Crystal	Symmetry	Case	experiment	Method	Remark	Result
Sr2Co2CuO5	Amm2	cell parameters taken from Ca2Co2CuO5	-	PBEsol	-	mean density of states in a window of roughly ±0.2 eV centred on EF 0.642 states/eV per atom; spin polarization around the Fermi energy -55.25 %; highest spin moment of any atom 1.445 μB
SO2	Aea2	-	-	HSE06+D3	-	calculated smallest valence-to-conduction band gap at the same k-point 5.179 eV; hole effective mass (harmonic mean over directions) 2.058 m_e
CO	Pnma	under 0.5 GPa	-	GW (G₀W₀@HSE06)	-	calculated band gap Eg 11.41 eV
Pr2Fe2O3Se2	I4/mmm	-3% biaxial strain in the (001) plane	-	PBEsol	-	ε⊥ (normal to the (001) plane) 3.010 %
HfTiFe3As2	R3m	-	-	PBEsol	-	optical transition energy (median) 2.156 eV
ScBiO4	Cmmm	+1% biaxial strain in the (010) plane	-	WC	-	strong optical absorption onset E_onset at 10 μm⁻¹ 2.304 eV; reflectance at 589 nm 20.56 %; 589 nm refractive index 2.583; optical extinction coefficient at a wavelength of 589 nm 0.410; 193 nm refractive index 2.168; optical extinction coefficient at a wavelength of 193 nm 1.435
PdS2F2	P-1	-	-	r2SCAN+rVV10	-	hole effective mass (harmonic mean over directions) 1.150 m_e
Pt2FePd	Imm2	-	-	LDA	doubtful: it includes the strain energy of another functional's geometry	formation energy per atom 0.03 eV per atom
Y2BiS2	I4/mmm	-	-	PBEsol	-	atomic volume 26.7 Å³/atom
Cu2CdSiSe4	I-42m	-	-	PBEsol	-	lowest q = 0 optical phonon frequency ν_opt (minus sign if imaginary) 43.40 1/cm
SrMnNiGe2	C2	-	-	r2SCAN	-	magnetic moment per atom 0.62 μB/atom
Na3N	Pm-3m	-	volume 26.37 Å³/atom (293 K, diffraction)	LDA	-	atomic volume 24.6 Å³/atom
ZrO2	Pbca	-	-	LDA	doubtful: it includes the strain energy of another functional's geometry	relative total energy (P3121 phase taken as zero) -412.3 meV per atom
ordered AuAl0.5Ga0.5O2	R-3m	-	-	HSE06	-	calculated smallest valence-to-conduction band gap at the same k-point 2.624 eV; isotropic shear modulus μ (Hill approximation) 70.04 GPa; Hill Young's modulus EH 186.6 GPa; C11 289.8 GPa; C12 102.5 GPa; C13 106.4 GPa
Ca4CdPb2	R-3m	-	-	PET-MAD-S 1.6 (machine-learned potential)	-	isotropic shear modulus μ (Hill approximation) 23.47 GPa; Hill Young's modulus EH 56.98 GPa; C11 65.06 GPa; C12 18.24 GPa; C13 16.14 GPa; C33 67.42 GPa
MnFePd2	I4/mmm	-	-	r2SCAN	not the ground state	C12 111.1 GPa; C13 141.2 GPa; C33 202.6 GPa; C44 76.35 GPa; highest spin moment of any atom 4.192 μB; νH 0.340
CmS2	P21/m	[001] axis strained uniaxially by +0.8%	-	PBEsol+D4	-	magnetic moment per atom 0.00 μB/atom
HfZrSeO5	Pm	-1.5% uniaxial strain along [010]	-	rev-vdW-DF2	-	ΔE vs. the undeformed cell 2.712 meV per atom; σ (uniaxial, tension positive) -4.215 GPa
Ta5AlC2	P-6m2	-	-	rSCAN	doubtful: it includes the strain energy of another functional's geometry	formation energy per atom -0.53 eV per atom
Pb2YNbO6	C2/m	(001) in-plane biaxial strain of +2.4%, no out-of-plane cell relaxation	-	HSE06	-	calculated smallest valence-to-conduction band gap at the same k-point 3.368 eV; mean in-plane normal stress in the tension-positive convention 7.112 GPa
NiCu2Sn4	R-3m	-4.5% (0001) biaxial strain	-	MS0	-	mean density of states in a window of roughly ±0.2 eV centred on EF 0.393 states/eV per atom
Co2Ni3Pt5Cu6	P1	P1-ordered, unlike-pair fraction 41%	-	SevenNet-0 (machine-learned potential)	-	atomic volume 12.8 Å³/atom
CoAl2	I4/mmm	-	-	PBEsol	-	B0 153 GPa
PdGe4	Ccce	-	-	PBEsol+DMFT	-	largest persistent d-electron local moment in the paramagnet 0.000 μB; largest unscreened (instantaneous) d-shell local moment 0.815 μB; quasiparticle mass renormalisation 1.005